Simulation summary

Al3 N2 P1 (Imm2) by DFT-PBE -> formation energy per atom -0.95 eV per atom
pyrite-type PtSb2 by DFT-PBEsol -> formation energy per atom -0.49 eV per atom; vs experiment: formation enthalpy = -159.6 kJ/mol (powder, high-temperature direct synthesis calorimetry)
C2 Ge1 Pb2 Sn1 (Imm2) by DFT-PBE (remark: doubtful: it includes the strain energy of another functional's geometry) -> formation energy per atom 1.00 eV per atom
Nb3 S6 Sr1 (R3m) by DFT-PBE -> formation energy per atom -0.97 eV per atom
Mn3 O6 Rb5 (I-42d) by PBE+U -> formation energy per atom -1.62 eV per atom
Ba1 Nb1 O3 (P6_3/mmc) by DFT (LDA) (remark: doubtful: it includes the strain energy of another functional's geometry) -> formation energy per atom -3.15 eV per atom
Tl2Ga2SeTe3 (Pma2) by WC (remark: doubtful: it includes the strain energy of another functional's geometry) -> formation energy per atom -0.37 eV per atom
Zn2SnSiO6 (R3) by DFT-PBE -> formation energy per atom -1.78 eV per atom
S2 Zr1 (Pca2_1) by DFT (LDA) (remark: doubtful: it includes the strain energy of another functional's geometry) -> formation energy per atom -1.65 eV per atom; vs experiment: S2 Zr1 (trigonal, P-3m1): formation enthalpy = -569 kJ/mol, or -1.97 eV/atom
Hg1 Pb2 Se1 Te2 (P-3m1) by PET-OMat-S (machine-learned potential) -> formation energy per atom -0.30 eV per atom
Ga2 In3 P1 Sb4 (R3m) by PET-OMAD-S (machine-learned potential) -> formation energy per atom -0.10 eV per atom
In1 N2 Sc1 (P4/mmm) by DFT-PBEsol -> formation energy per atom -0.92 eV per atom
As1 In4 P1 Sb2 (P3m1) by DFT-PBE -> formation energy per atom -0.14 eV per atom
PbZnS2 (I4/mcm) by DFT-r2SCAN -> formation energy per atom -0.66 eV per atom
Ni1 O2 Zn1 (P-4m2) by DFT-PBEsol (remark: not the ground state) -> formation energy per atom -0.89 eV per atom
O3-NaVS2 (R-3m) by DFT-PBEsol (remark: not the ground state) -> formation energy per atom -1.05 eV per atom
N2 Sc1 Ti1 (P-3m1) by PET-OMat-S (machine-learned potential) -> formation energy per atom -1.87 eV per atom
cubic BaPbO3 by DFT-PBEsol -> formation energy per atom -1.77 eV per atom
Hf1 Mn2 Si2 (Pbcm) by DFT-PBE -> formation energy per atom -0.61 eV per atom
Fe8 Mo1 W3 (P3m1) by DFT-PBE (remark: doubtful) -> formation energy per atom -0.03 eV per atom
Al2 Cu3 Ni3 (Pmm2) by DFT-r2SCAN -> formation energy per atom -0.31 eV per atom
RbAgSe (I4/mmm) by PW91 (remark: doubtful: it includes the strain energy of another functional's geometry) -> formation energy per atom -0.70 eV per atom
Au2 Cl1 P1 (R3m) by DFT-PBE -> formation energy per atom 0.01 eV per atom
Mn1 O6 Sr2 V1 (C2/m) by PBE+U -> formation energy per atom -2.73 eV per atom
Ga1 Si1 (I-4m2) by SevenNet-0 (machine-learned potential) -> formation energy per atom 0.25 eV per atom
β-pyrochlore CsW2O6 by optB86b-vdW (remark: doubtful: it includes the strain energy of another functional's geometry) -> formation energy per atom -2.36 eV per atom
PbCaZrRuO6 (F-43m) by DFT-PBE -> formation energy per atom -2.05 eV per atom
Ag8 As1 Eu2 (Amm2) by PBE+U -> formation energy per atom -0.24 eV per atom
Co1 Ni1 Ru1 (P3m1) by revPBE (remark: doubtful: it includes the strain energy of another functional's geometry) -> formation energy per atom 0.17 eV per atom
InGa2PSb2 (I-4m2) by DFT-PBEsol -> formation energy per atom -0.10 eV per atom
As2 F11 I2 (C2) by vdW-DF2 -> formation energy per atom -1.69 eV per atom
Ta1 Ti1 (Cmmm) by PET-MAD-S 1.6 (machine-learned potential) (remark: doubtful: it relaxed to a cell whose proportions differ from the given one's by over 8%) -> formation energy per atom 0.06 eV per atom